Simulation summary

GFN1-xTB (tight binding) predicts that ordered Hf₀.₂₅Ti₀.₇₅O₂ in Immm (remark: doubtful) has a mean electron effective mass of 1.97 m_e.
PET-MAD-S 1.6+D3(BJ) (machine-learned potential) predicts that AlBNAs in P-6m2 has an elastic constant C44 of 4.21 GPa.
HSE06 hybrid DFT gives ordered Hf₀.₅Ti₀.₅O₂ in P6₃ a computed smallest direct gap of 5.769 eV.
DFT-LDA predicts that MnGeSSe in Pm (remark: doubtful) has a volume of 18.6 Å³/atom.
SevenNet-l3i5 (machine-learned potential) gives Ta5Al2C3 in R-3m (remark: without LO-TO splitting) a highest zone-center phonon frequency of 626 cm-1.
DFT (PBE) predicts that titanium aluminum boride (Ti₃AlB) in Pm-3m (-3.6% uniaxial strain along [110]) has a volume of 15.3 Å³/atom.
DFT (PBEsol) predicts that a 2D sheet of Sn₂GeSe₆ (+3% biaxial strain in its plane) has a lowest optical phonon at the zone centre (negative if imaginary) of 57.38 cm⁻¹.
PBE+U gives cubic rubidium manganese fluoride a computed band gap of 4.33 eV.
PET-OMAD-S (machine-learned potential) gives LuZr in Cm (-0.8% uniaxial strain along [010]) a volume of 24.3 Å³/atom.
DFT (PBE) gives In₃SbBi₂ in P3m1 a volume of 39.3 Å³/atom.
r2SCAN meta-GGA predicts that bismuth antimonide (Bi₅Sb₃) in R3m (+1.6% uniaxial strain along [11-20], other dimensions held) has an energy relative to the unstrained cell of 1.986 meV/atom and a uniaxial stress, positive in tension of 1.199 GPa.
PET-OMAD-S (machine-learned potential) predicts that ordered Sn₀.₁₂₅Si₀.₃₇₅Ge₀.₅ in Pmm2 has a volume of 22.8 Å³/atom.
DFT-LDA gives ordered Hg₀.₅Zn₀.₅S in P3m1 a volume of 21.7 Å³/atom.
Experiment gives CaMgC2O6 (R-3) a refractive index of 1.626 (dolomite, single crystal, at 589 nm, mean of the principal indices) and a size of the birefringence of 0.179 (dolomite, at 589 nm). DFT (PBEsol) predicts that dolomite CaMgC₂O₆ has a lowest optical phonon at the zone centre (negative if imaginary) of 150.4 cm⁻¹, a mean electronic relative permittivity of 2.808, a long-wavelength refractive index (mean over directions) of 1.676 and a birefringence (extraordinary less ordinary index) of -0.190.
When unstrained FeF3 (R-3c) is measured, the volume is 12.98 Å³/atom (diffraction). DFT (PBEsol) gives ReO3-type iron(III) fluoride in Pm-3m (+1.6% biaxial strain in the (001) plane) a volume of 14.8 Å³/atom.
DFT (PBE) gives niobium aluminum carbide (Nb₄AlC₃) in P6₃/mmc (at 4 GPa) a density of states within about 0.4 eV of the Fermi level of 0.294 states/eV per atom.
DFT (PBEsol) gives ordered Sr₀.₅Ca₀.₅ in Pm-3m a density of states within about 0.2 eV of the Fermi level of 1.488 states/eV per atom, a mean Fermi velocity of 2.474 10⁵ m/s, a shear modulus (Hill average) of 6.08 GPa, a Young's modulus (Hill average) of 15.99 GPa, an energy relative to the Pmma structure of 7.80 meV/atom and a Poisson's ratio (Hill average) of 0.315.
PET-OMAD-S+D3(BJ) (machine-learned potential) predicts that MoSSe in P3m1 (+3% biaxial strain in the (0001) plane) has a volume of 18.2 Å³/atom.
DFT-LDA gives Ga2BAl3N6 in P31m (+2% biaxial strain in the (0001) plane, other dimensions held) a mean electron effective mass of 0.28 m_e.
DFT-LDA gives ordered PbS₀.₂₅Se₀.₂₅Te₀.₅ in R3m a volume of 29.1 Å³/atom.
DFT (PBE) gives BaSrCa2Ti4O12 in I4/mmm a mean electron effective mass of 0.58 m_e.
revPBE predicts that the La-In-Pb compound LaInPb in I4₁md has a formation energy of -0.32 eV/atom.
r2SCAN meta-GGA predicts that Na2FeCr3O8 in C2/m has a largest spin moment on one atom of 4.000 μB.
DFT (PBE) predicts that strontium manganese silicide (Sr₂Mn₆Si₅) in I4/mmm has a volume of 16.9 Å³/atom.
When CrPS4 (C2/m) is measured, the ordered moment is 2.8 μB (for Cr, 3 K, neutron powder diffraction). DFT-LDA gives chromium thiophosphate in C2/m a largest spin moment on one atom of 3.026 μB.
DFT (PBEsol) predicts that Te₁₁Se in C2 (+1% biaxial strain in the (001) plane) has a lattice constant a of 14.92 Å, a lattice constant b of 8.545 Å, a lattice constant c of 5.963 Å, a density of 6.478 g/cm³, a mean distance to the nearest neighbour of 2.842 Å and a shortest distance from Te to its first shell of neighbours of 2.695 Å.
SevenNet-l3i5 (machine-learned potential) gives strontium hafnium titanium oxide (Sr₃HfTi₂O₉) in P4/mmm (-1% biaxial strain in the (001) plane) a volume of 12.8 Å³/atom.
DFT (PBEsol) predicts that ordered In₀.₄Ga₀.₂Al₀.₄P in R3m (remark: without LO-TO splitting) has a highest zone-center phonon frequency of 446 cm-1.
DFT (PBE) predicts that TaNb3As2P2 in Cm (+1.6% uniaxial strain along [100], other dimensions held) has an energy relative to the unstrained cell of 3.185 meV/atom and a uniaxial stress, positive in tension of 3.980 GPa.
LAK gives the Ti-Ru-Ag-Al compound Ti₂Ru₄AgAl₃ in P4mm (remark: doubtful: it includes the strain energy of another functional's geometry) a formation energy of -0.66 eV/atom.
DFT (PBE) gives aluminum tantalum carbide (AlTaC₂) in P3m1 (on the lattice of AlVC2) a density of states within about 0.2 eV of the Fermi level of 0.123 states/eV per atom.
DFT (PBE) gives cobalt nickel silicide (Co₂Ni₃Si₁₀) in I4/mmm (-2.25% biaxial strain in the (001) plane, other dimensions held) a density of states within about 0.4 eV of the Fermi level of 0.155 states/eV per atom, an energy relative to the unstrained cell of 14.86 meV/atom and a mean in-plane stress, positive in tension of -8.800 GPa.